{"formula": "PbAlO(BO3)", "sg": "Pnma", "xc": "B3LYP", "lattice parameter along the a axis [angstrom]": 7.235, "lattice constant b [angstrom]": 5.805, "lattice constant c [angstrom]": 8.059, "measured": "a = 6.921, b = 5.713, c = 8.021 Å (diffraction, on the paper's own axes)"}
{"formula": "beta-NaFeO2-type LiInS₂", "xc": "HSE06+D3", "lattice parameter along the a axis [angstrom]": 6.813, "lattice constant b [angstrom]": 7.919, "lattice constant c [angstrom]": 6.410, "measured": "a = 6.887, b = 8.05, c = 6.474 Å (diffraction, on the paper's own axes)"}
{"formula": "Cu₂CoSnS₄", "sg": "I4̄2m, no. 121", "xc": "vdW-DF3-opt2", "lattice parameter along the a axis [angstrom]": 5.379, "lattice constant c [angstrom]": 10.617, "measured": "a = 5.4, c = 10.796 Å (stannite, powder XRD)"}
{"formula": "Na₂MnGe₂Se₆", "sg": "I4/mcm, no. 140", "xc": "revTPSS", "lattice parameter along the a axis [angstrom]": 7.798, "lattice constant c [angstrom]": 18.961, "measured": "a = 7.772, c = 19.077 Å (153 K, diffraction)"}
{"formula": "Be4B", "sg": "P4/nmm", "xc": "MS2", "lattice parameter along the a axis [angstrom]": 3.335, "lattice constant c [angstrom]": 6.992, "measured": "a = 3.369, c = 7.05 Å (diffraction)"}
{"formula": "rhombohedral TiF₃", "sg": "R3̄c, no. 167", "xc": "LAK", "lattice parameter along the a axis [angstrom]": 5.242, "lattice constant c [angstrom]": 13.809, "measured": "a = 5.44, c = 13.61 Å (VF3 type)"}
{"formula": "HfAu", "sg": "P4/nmm, no. 129", "xc": "HSE06", "lattice parameter along the a axis [angstrom]": 3.441, "lattice constant c [angstrom]": 6.503, "measured": "a = 3.46 Å (TiCu type (B11))"}
{"formula": "CsYZnSe3", "sg": "Cmcm", "xc": "HSE06", "lattice parameter along the a axis [angstrom]": 4.169, "lattice constant b [angstrom]": 16.162, "lattice constant c [angstrom]": 10.996, "measured": "a = 4.141, b = 15.815, c = 10.928 Å (153 K, diffraction, on the paper's own axes)"}